formula & symmetry & case & method & remark & result & experiment \\
\hline
hexagonal nickel monosulfide & - & (10$\bar{1}$0) facet, 11.8 Å film & LDA & doubtful: it includes the strain energy of another functional's geometry & E$_{surf}$ 0.9 J/m² & - \\
monoclinic HfTi$_{2}$N$_{3}$ & P2/m & C$_{\mathrm{N}}$ defect (site 4 of 4), 1 in 12 & r2SCAN+rVV10 & - & density of states within about 0.4 eV of the Fermi energy 0.376 states/eV per atom & - \\
Mg3ICl5 & P31m & - & LDA & - & calculated energy band gap 4.4 eV & - \\
rhombohedral Zr$_{3}$TaC$_{4}$ & R$\bar{3}$m & Vac$_{\mathrm{Zr}}^{0}$ defect (site 2 of 2), 32-atom cell, from the pure elements & r2SCAN & - & ΔE$_{f}$ 9.1 eV & - \\
triclinic AgZn$_{2}$InSe$_{4}$ & P1 & Vac$_{\mathrm{Zn}}^{0}$ defect (site 1 of 2), 32-atom cell & r2SCAN & doubtful & total spin magnetic moment of the cell 0.498 μ_B; maximum site-projected spin moment 0.073 μ_B & - \\
BaCa2Sb2 & P-3m1 & (11-20) surface, 7.6 Å film & HSE06@PBE & - & calculated energy band gap 1.5 eV & - \\
orthorhombic ZrGaH$_{3}$ & Cmcm & (001) facet, 8.2 Å film & LDA & doubtful: the cell's symmetry or starting geometry may have kept it from a lower structure & density of states within about 0.2 eV of the Fermi energy 0.234 states/eV per atom & - \\
hexagonal gallium(II) selenide & P6$_{3}$/mmc & (11$\bar{2}$0) facet, 5.8 Å film & PBE+SOC & - & work function 5.0 eV & GaSe (P-6m2): work function 5.2 eV (ultraviolet photoemission in ultrahigh vacuum) \\
rhombohedral ZrTaC$_{2}$ & R$\bar{3}$m & (10$\bar{1}$0) facet, 5.6 Å film & PBEsol & - & mean nearest-neighbour distance 2.071 Å; extent of the slab's atomic coordinates along the surface normal 4.434 Å; shortest interatomic distance 1.988 Å & - \\
tetragonal WGeSi & I4mm & (100) facet, 9.8 Å film & r2SCAN & - & E$_{surf}$ 2.5 J/m² & - \\
hexagonal ordered Ta$_{0.5}$Nb$_{0.5}$C & P$\bar{6}$m2 & (11$\bar{2}$0) facet, 3.7 Å film & BLYP & doubtful: it includes the strain energy of another functional's geometry & E$_{surf}$ 1.8 J/m² & - \\
trigonal TiWTaC$_{3}$ & P3m1 & - & PBE & - & density of states within about 0.2 eV of the Fermi energy 0.339 states/eV per atom & - \\
hexagonal NbWS$_{4}$ & P$\bar{6}$m2 & Fe$_{\mathrm{Nb}}$ defect, 1 in 4 & PBE+D3(BJ) & doubtful & energy of substitution 1.5 eV & - \\
ScRuP & P-62m & neutral Sc-on-Ru antisite, 27-atom cell & PBEsol & - & density of states within about 0.4 eV of the Fermi energy 0.415 states/eV per atom & - \\
BN & Fmm2 & sheet, 1 layer & rev-vdW-DF2 & - & ionization potential 6.0 eV & - \\
monoclinic Nb$_{3}$Co$_{8}$ & C2/m & - & PBEsol & - & net magnetization 0.5 μB/atom & - \\
TiCoNiSi6 & P3m1 & neutral Co-on-Ni antisite, 36-atom cell & PBEsol & - & density of states within about 0.4 eV of the Fermi energy 0.296 states/eV per atom & - \\
chalcopyrite LISe & - & (110) facet, 4.2 Å film & PBEsol & - & ionization potential 6.0 eV & - \\
rhombohedral Cd$_{2}$SnGeO$_{6}$ & R3 & - & PBEsol & - & calculated energy band gap 0.8 eV & - \\
monoclinic ordered Ta$_{0.8}$Nb$_{0.2}$C & C2/m & N$_{\mathrm{C}}$ defect (next to 6 Ta), 1 in 15 & PBE & - & density of states within about 0.4 eV of the Fermi energy 0.328 states/eV per atom & - \\
ZnCdSi2Bi4 & I-4 & - & PBEsol & - & atomic volume 32 Å^3/atom & - \\
rhombohedral SnZnSe$_{2}$ & R3m & two-dimensional structure, 3 layers & LDA & doubtful & ionization potential 4.4 eV & - \\
Al2CO & P-6m2 & (11-20) surface, 8.7 Å film & HSE06@PBE & - & calculated min. direct gap 3.461 eV & - \\
Ge3Si & P3m1 & (11-20) surface, 5.9 Å film, hydrogen-capped & LDA & - & calculated energy band gap 2.0 eV & - \\